Simulation summary

HSE06 run on Ir₂As₂TeSe [No. 4] finished: mass density = 11.06 g/cm^3, average distance from each atom to its closest neighbor = 2.479 Å, cell parameter a = 6.059 Å, lattice parameter b = 6.061 Å, lattice parameter c = 6.061 Å, lattice parameter β (conventional cell) = 90.88 deg
r2SCAN run on Mg₃Ag₂Ga₄Al₂ intermetallic [No. 164], (0001)-oriented surface, 12.2 Å thick layer finished: near-Fermi-level density of states (DOS, window half-width ≈ 0.2 eV) = 0.284 states/eV per atom
PBEsol run on antiperovskite Mn₄N (remark: doubtful: a reported test of magnetic order or of stability may not show what is said of it) finished: maximum spin magnetic moment on a single atom = 3.062 μB; vs experiment: ordered moment = 3.53 μB (antiperovskite, powder, for Mn, 300 K, corner site Mn(I), neutron diffraction)
GW (G0W0@r2SCAN) run on α-PbO2-type GeO₂ finished: theoretical largest eigenvalue gap in the neighborhood of the Fermi level = 4.468 eV, theoretical energy gap between occupied and unoccupied states = 4.468 eV; vs experiment: GeO2 (rutile, P42/mnm): band gap = 4.68 eV (10 K, optical absorption)
r2SCAN run on Ti₅Cr intermetallic [No. 65] finished: V/N = 16 Å^3/atom
vdW-DF3-opt1 run on CaInF6 [Fm-3m], (001) surface, 8.6 Å film finished: near-Fermi-level density of states (DOS, window half-width ≈ 0.2 eV) = 2.280 states/eV per atom
HSE06 run on LaOAt, neutral At vacancy in a sheet, 24-atom cell (remark: doubtful) finished: VBM depth below vacuum = 3.5 eV
HSE06+D3 run on SnPtO₄ (tin platinum oxide) [No. 12], nanosheet, 3L finished: cleavage energy Ecl = 0.4 J/m^2
r2SCAN run on SrPdSb (strontium palladium antimonide) [No. 194], (112̄0)-oriented surface, 4.5 Å thick layer finished: near-Fermi-level density of states (DOS, window half-width ≈ 0.4 eV) = 0.759 states/eV per atom
PBEsol run on TiTaCo3Cu [R3m] finished: near-Fermi-level density of states (DOS, window half-width ≈ 0.4 eV) = 1.339 states/eV per atom
r2SCAN run on CdPo(110) slab [No. 216], 11.8 Å thick layer finished: VBM depth below vacuum = 5.1 eV
r2SCAN run on Ta₄AlS₈ (tantalum aluminum sulfide) [No. 216] finished: cell parameter a = 9.976 Å
PBEsol run on Ca₃Zn intermetallic [No. 62], (100)-oriented surface, 7.9 Å thick layer finished: theoretical band-gap energy = 0.0 eV
r2SCAN+rVV10 run on ScZrSi (scandium zirconium silicide) [No. 129], (100)-oriented surface, 12.0 Å thick layer finished: electron work function = 3.5 eV
r2SCAN+SOC run on Ti₆VMoC₄ (titanium vanadium molybdenum carbide) [No. 160], neutral vacant C site (Va_C) (next to 1 Mo, 4 Ti and 1 V), 24-site supercell, all Δμ = 0 relative to the elemental phases (remark: doubtful: it includes the strain energy of another functional's geometry) finished: energy of formation = 2.7 eV
r2SCAN+D3(BJ) run on HfPtPd₂ intermetallic [No. 139], (100)-oriented surface, 4.0 Å thick layer finished: electron work function = 4.5 eV
HSE06 run on Heusler MnCo2Si [Fm-3m], Ru substituting for Mn, 1 in 8 (remark: doubtful: it includes the strain energy of another functional's geometry) finished: substitution energy = -0.2 eV
HSE06 run on Ga₄SiGeTe₂ [No. 82] finished: heat of formation = -0.2 eV per atom
r2SCAN+D3(BJ)-ATM run on In4GaP5 [I-4], Al substituting for In, 25% Al finished: theoretical largest eigenvalue gap in the neighborhood of the Fermi level = 1.761 eV, theoretical energy gap between occupied and unoccupied states = 1.761 eV; vs experiment: undoped Ga0.2In0.8P (alloy, F-43m): band gap = 1.54 eV (single crystal, 300 K, direct, absorption)
HSE12s run on Pd₆SnTe₂ (palladium tin telluride) [No. 107], (100)-oriented surface, 8.0 Å thick layer finished: near-Fermi-level density of states (DOS, window half-width ≈ 0.2 eV) = 0.451 states/eV per atom
r2SCAN run on CoAgAl₂ intermetallic [No. 164], Hg at the Al position (HgAl), 1/18 substitution finished: near-Fermi-level density of states (DOS, window half-width ≈ 0.4 eV) = 0.362 states/eV per atom, spin polarisation of the electronic states near the Fermi level = -17.97 %, total spin magnetic moment of the cell = 9.964 μB, maximum spin magnetic moment on a single atom = 1.348 μB
r2SCAN run on AgCuF₆ (silver copper fluoride) [No. 148], (101̄0)-oriented surface, 4.5 Å thick layer finished: conduction band minimum below the vacuum level = 8.3 eV
HSE06 run on χ-Fe₅C₂(001) slab, 9.7 Å thick layer (remark: doubtful) finished: electron work function = 4.2 eV
SCAN+rVV10 run on In₂AlAs₂Sb [No. 119] (remark: doubtful: it includes the strain energy of another functional's geometry) finished: heat of formation = -0.3 eV per atom